According to r2SCAN+rVV10, stannous sulfide [Ama2] has a net magnetization of 0.0 μB/atom.

According to DFT-r2SCAN, CoPO4 [I-4] has a crystallographic density D$_{x}$ of 2.79 g cm⁻³, an E$_{hull}$ (compound itself excluded from the hull) of 40 meV per atom and an E$_{coh}$ per atom of 5.09 eV/atom.

According to r2SCAN+rVV10, CsCu2IBr2 [Pm] has an E$_{hull}$ (compound itself excluded from the hull) of -6 meV per atom.

According to r2SCANh, LiBO2 [I-42d] has a computed minimum direct energy gap of 9.17 eV, a crystallographic density D$_{x}$ of 2.92 g cm⁻³ and an E$_{hull}$ (compound itself excluded from the hull) of -29 meV per atom. When LiBO2 (P21/c) is measured, the optical gap is 7.56 eV (vacuum-UV transmission cutoff). When LiBO2 (phase not stated) is measured, the density is 2.18 g/cm³ (298 K, monoclinic).

According to DFT-r2SCAN, Sc$_{2}$HfTe$_{3}$ [R$\bar{3}$] has a volume per atom of 25 Å³/atom.

According to DFT-HSE06, SnSiP$_{2}$ [I$\bar{4}$2d] has a formation energy of 0.1 eV/atom.

At the DFT-r2SCAN level, LiNpO3 [Cmcm] shows a crystallographic density D$_{x}$ of 8.24 g cm⁻³, an E$_{hull}$ (compound itself excluded from the hull) of 147 meV per atom and an E$_{coh}$ per atom of 5.80 eV/atom.

At the DFT-r2SCAN level, Zr$_{2}$Ru$_{6}$B [Fm$\bar{3}$m] shows a formation energy of -0.4 eV/atom.

According to DFT-r2SCAN, filled skutterudite BaFe$_{4}$P$_{12}$ has a formation energy of -0.4 eV/atom.

At the DFT-r2SCAN level, body-centered tetragonal indium metal shows a net magnetization of 0.0 μB/atom.

At the DFT-r2SCAN level, EuTa$_{2}$W$_{2}$C$_{5}$ [R$\bar{3}$m] shows a volume per atom of 12 Å³/atom.

According to DFT-r2SCAN, Y$_{2}$CuBr [R$\bar{3}$m] has a volume per atom of 25 Å³/atom.